Calculated properties

formula; space group; system; experiment; theory; cell volume per atom [Å³/atom]
Nb4O5; P4_2/nmc, #137; (110) in-plane biaxial strain of -1.6%; unstrained Nb4O5 (P42/nmc): volume 11.83 Å³/atom (diffraction); DFT (PBEsol); 11.4